First-principles data

We ran PBE+SOC on CsCl-type LiAg [Pm-3m] and found that its theoretical energy band gap is 0.0 eV.

Experiment gives unstrained ZrS2 (1T trigonal (phase I), P-3m1) a highest zone-centre phonon of 332.7 cm⁻¹ (powder, Raman scattering). When ZrS2 [P-3m1, No. 164] (keeping the TiS2 lattice) is calculated with optB88-vdW (remark: without LO-TO splitting), the highest phonon wavenumber at q = 0 (without LO–TO splitting) is 369 cm^-1.

When CSi7 [R3, No. 146] is calculated with DFT (PBE), the atomic volume is 16 Å³/atom.

We ran DFT (PBE) on Cu3TaAs2I2 [Cmm2, No. 35] (at 1.5 GPa) and found that its atomic volume is 25 Å³/atom.

We ran PET-OMat-S (machine-learned potential) on Cd2ZnSTe2 [P3m1, No. 156] and found that its atomic volume is 31 Å³/atom.

We ran DFT (PBEsol) on In2SbAs [P1, No. 1] and found that its total energy with respect to the Cm-ordered phase is 1.352 meV/atom.

When ZnCd3O4 [P-43m, No. 215] (biaxially strained by +1% in the (001) plane) is calculated with DFT (PBE), the energy relative to the unstrained structure is 0.462 meV/atom and the mean in-plane stress σ∥ (positive = tensile) is 0.512 GPa.

We ran WC on Ta5Pt3Si8 [Pm, No. 6] and found that its density of states within about 0.4 eV of the Fermi energy is 0.394 states/eV per atom.

We ran PBE0 on SnO2 [P3_121, No. 152] (biaxially strained by +0.5% in the (10-10) plane) (remark: doubtful: it includes the strain energy of another functional's geometry) and found that its energy relative to the unstrained structure is 0.514 meV/atom.

When beta-Ga2O3 ([010] axis strained by +2%, remaining dimensions unchanged) is calculated with DFT (PBE), the energy relative to the unstrained structure is 3.816 meV/atom and the uniaxial stress (+ tensile, − compressive) is 5.867 GPa.

We ran r2SCAN meta-GGA on a 2D form of ZrSSe and found that its average distance from each atom to its closest neighbor is 2.611 Å, its thickness t measured between outermost atomic centres is 3.206 Å, its unit-cell parameter a is 3.749 Å, its unit-cell parameter b is 6.491 Å and its Zr-site bond length averaged over the 6 nearest neighbours is 2.634 Å.

When half-Heusler HfCoBi [F-43m, No. 216] is calculated with MACE-MPA-0 (machine-learned potential) (remark: without LO-TO splitting), the highest phonon wavenumber at q = 0 (without LO–TO splitting) is 219 cm^-1.